| Compound | Symmetry | System | Functional | Remark | Result | lab value |
|---|---|---|---|---|---|---|
| BeZn4S5 | I-4m2 | In substituting for Zn (site 2 of 2), 1 in 20 | r2SCAN+D3(BJ)-ATM | - | theoretical maximum gap around the Fermi energy 2.276 eV; theoretical highest occupied to lowest unoccupied eigenvalue gap 0.185 eV | - |
| tetragonal Be4SeTe3 | #115 | substitutional P on the Te site (PTe) (site 1 of 2), 1 in 24 | DFT-PBEsol | - | theoretical maximum gap around the Fermi energy 1.672 eV; theoretical highest occupied to lowest unoccupied eigenvalue gap 0.000 eV | - |
| MgBeZnTe3 | P3m1 | - | DFT-HSE06 | - | theoretical maximum gap around the Fermi energy 2.799 eV; theoretical highest occupied to lowest unoccupied eigenvalue gap 2.799 eV | - |
| monoclinic ZrHfGe2O8 | #6 | neutral Zr-on-Hf antisite (ZrHf), 48-atom cell | GW (G0W0@PBEsol) | - | theoretical maximum gap around the Fermi energy 3.944 eV; theoretical highest occupied to lowest unoccupied eigenvalue gap 3.944 eV | - |
| cubic TaFeSr2O6 | #225 | neutral H in an interstitial position (H_{i}), 30-atom cell | DFT-HSE06 | not the ground state | theoretical maximum gap around the Fermi energy 0.629 eV; theoretical highest occupied to lowest unoccupied eigenvalue gap 0.629 eV; total magnetic moment per cell 14 μB; largest on-site spin moment 4.238 μB | TaFeSr2O6 (alloy, Pnma): band gap 2.08 eV (nanostructure, diffuse reflectance) |
| yttrium iodide | - | neutral Y vacancy (VY) in a sheet, 32-atom cell | HISS | - | theoretical maximum gap around the Fermi energy 1.672 eV; largest on-site spin moment 0.330 μB | - |
| cubic calcium metasilicate perovskite | #221 | substitutional Pt on the Si site (PtSi), 1 in 8 | DFT-HSE06 | - | theoretical maximum gap around the Fermi energy 4.116 eV; theoretical highest occupied to lowest unoccupied eigenvalue gap 4.116 eV | - |
| SnGe2Si5 | Pmm2 | - | DD-r2SCANH | - | theoretical maximum gap around the Fermi energy 0.802 eV; theoretical highest occupied to lowest unoccupied eigenvalue gap 0.802 eV | - |
| Sn2Ti2ZrSe10 | - | neutral Se vacancy (VSe) (next to 1 Sn and 2 Ti) in a sheet, 30-atom cell | DFT-r2SCAN | - | theoretical maximum gap around the Fermi energy 0.293 eV; theoretical highest occupied to lowest unoccupied eigenvalue gap 0.116 eV | - |
| ilmenite-type calcium stannate | - | substitutional Ga on the Sn site (GaSn), 1 in 8 | LC-ωPBE | doubtful: the run may have ended in a false, metastable or unconverged electronic or spin state | theoretical maximum gap around the Fermi energy 6.201 eV; theoretical highest occupied to lowest unoccupied eigenvalue gap 0.000 eV; largest on-site spin moment 0.259 μB | undoped CaSnO3 (R-3): band gap 4.4 eV (powder, optical absorption) |
| high-pressure clinoenstatite (magnesium metasilicate) | - | substitutional Cr on the Si site (CrSi), 1 in 8 | HSE12 | - | theoretical maximum gap around the Fermi energy 4.789 eV; theoretical highest occupied to lowest unoccupied eigenvalue gap 4.789 eV; total magnetic moment per cell 2 μB; largest on-site spin moment 1.612 μB | undoped MgSiO3 (enstatite, Pbca): band gap 8.8 eV (300 K, normal-incidence specular reflectance) |
| α-silicon nitride | - | - | DFT-HSE06 | - | theoretical maximum gap around the Fermi energy 6.141 eV; theoretical highest occupied to lowest unoccupied eigenvalue gap 6.141 eV | optical gap 5.6 eV (powder, diffuse reflectance edge) |